Computed values

## Ni3Sn-type La3Al in P63/mmc, (0001) surface, 13.4 Å film
DFT-LDA results
calculated band gap: 0.00 eV
experiment: bulk La3Al (P63/mmc): band gap = 0 eV (a metal, no gap)

## tetragonal CaSc₄Ni₅ in P4/mmm, tetragonal, (101) face, 12.4 Å thick film
GGA-PBEsol results
work function: 3.57 eV

## omega-tungsten diboride
HSE06 hybrid DFT results
density of states within about 0.4 eV of the Fermi level: 0.213 states/eV per atom

## tetragonal CrAu₆In in P4/mmm, tetragonal
HSE06 hybrid DFT results
remark: not the ground state
density of states within about 0.4 eV of the Fermi level: 0.296 states/eV per atom
spin polarisation near the Fermi level: 5.53 %
largest spin moment on one atom: 4.147 μB

## trigonal Ir₂BiO₆ in P3̄1m, trigonal, (112̄0) face, 10.6 Å thick film
GGA-PBEsol results
remark: not the ground state; doubtful
work function: 5.66 eV

## monoclinic Sr₂GeS₄ in P2₁/m, monoclinic, strontium-site calcium (CaSr) (site 2 of 2), on 1 of 8 sublattice sites
PET-OMat-S+D3(BJ) (machine-learned potential) results
substitution energy: 0.45 eV

## monoclinic NbMo₃S₇Se in Cm, monoclinic
r2SCAN meta-GGA results
density of states within about 0.4 eV of the Fermi level: 0.284 states/eV per atom

## tetragonal Fe₂CoPtNi₂ in P4mm, tetragonal, (110) face, 3.6 Å thick film
HISS results
work function: 4.28 eV

## LaCu2GaGe in P4/nmm, (100) surface, 8.4 Å film
r2SCAN+SOC results
density of states within about 0.2 eV of the Fermi level: 0.713 states/eV per atom

## orthorhombic MgYPd in Pnma, orthorhombic, (001) face, 17.1 Å thick film
HSE06 hybrid DFT results
calculated band gap: 0.00 eV

## Cu₂Sb₂S₅, antimony-site titanium (TiSb) in a sheet, on 1 of 8 sublattice sites
r2SCAN+D3(BJ)-ATM results
remark: doubtful: the cells may differ in a second way, such as a distortion that only some of them made, so their differences needn't come from the stated change
substitution energy: -3.94 eV

## cubic polonium (Po) in Pm3̄m, cubic, (110) face, 11.7 Å thick film
r2SCAN meta-GGA results
work function: 4.55 eV

## CsRbZn2P2 in P-3m1, (11-20) surface, 4.1 Å film
HSE06 hybrid DFT results
electron affinity: 1.22 eV

## tetragonal ordered Zr₄NiAl₀.₅Ga₀.₅ in P422, tetragonal
DFT-LDA results
density of states within about 0.4 eV of the Fermi level: 1.308 states/eV per atom

## rhombohedral V₂GaB in R3m, rhombohedral
GGA-PBEsol results
volume: 12.3 Å³/atom

## Sc2HfIn3 in P4/mmm
r2SCAN meta-GGA results
density of states within about 0.2 eV of the Fermi level: 0.864 states/eV per atom

## trigonal HgZn₂SSe₂ in P3m1, trigonal, mercury-site lithium (LiHg), on 1 of 4 sublattice sites
HSE06 hybrid DFT results
calculated gap between filled and empty levels: 0.000 eV

## rhombohedral CsTlO₂ in R3̄m, rhombohedral
GGA-PBEsol results
volume: 18.0 Å³/atom

## 2H-tungsten ditelluride in P6₃/mmc, hexagonal, tellurium-site chlorine (ClTe), on 1 of 16 sublattice sites
rVV10 results
substitution energy: -0.30 eV

## Li4RuH6 in R-3c, neutral O interstitial, 44-atom cell, from the pure elements
r2SCAN+rVV10 results
remark: doubtful: it includes the strain energy of another functional's geometry
defect formation energy: -2.60 eV

## orthorhombic Ca₅Sn₂Sb in Fmmm, orthorhombic, tin-site zinc (ZnSn), on 1 of 8 sublattice sites
GGA-PBEsol results
substitution energy: 1.55 eV

## RbTl2NbSe4 in I-42m
RS-DDH results
median energy of the optical transitions: 5.245 eV

## monoclinic Y₅CS₅ in C2/m, monoclinic, (100) face, 11.5 Å thick film
HSE06 hybrid DFT results
density of states within about 0.2 eV of the Fermi level: 0.182 states/eV per atom

## tetragonal V₃Cr in P4/mmm, tetragonal, chromium-site iron (Fe(Cr)), on 1 of 8 sublattice sites
GGA-PBEsol results
substitution energy: -0.73 eV

## HfZrAsP in P-3m1
HSE06 hybrid DFT results
density of states within about 0.2 eV of the Fermi level: 0.212 states/eV per atom

## tetragonal Sc₂RhIn₈ in P4/mmm, tetragonal
SCAN+rVV10 results
density of states within about 0.4 eV of the Fermi level: 0.362 states/eV per atom

## Hf4Se7Te in P3m1, Cl substituting for Se (site 4 of 7), 1 in 21
rev-vdW-DF2 results
substitution energy: -0.54 eV

## In2Po5 in C2/m, sheet, 1 layer
DFT-LDA results
ionization energy: 4.53 eV

## trigonal Li₂CuAs in P3̄m1, trigonal, lithium-site sodium (NaLi), on 1 of 36 sublattice sites
HSE06 hybrid DFT results
density of states within about 0.4 eV of the Fermi level: 0.033 states/eV per atom

## tetragonal V₂PtSi₂ in P4/mbm, tetragonal
SevenNet-l3i5 (machine-learned potential) results
energy of formation: -0.48 eV/atom

## monoclinic Ga₆P₅Sb in Cm, monoclinic
SOGGA results
remark: doubtful: it includes the strain energy of another functional's geometry
energy of formation: -0.17 eV/atom

## Ba4Ag2N in P21/m, (010) surface, 11.5 Å film
r2SCAN meta-GGA results
remark: doubtful: the cells may differ in a second way, such as a distortion that only some of them made, so their differences needn't come from the stated change
density of states within about 0.2 eV of the Fermi level: 0.840 states/eV per atom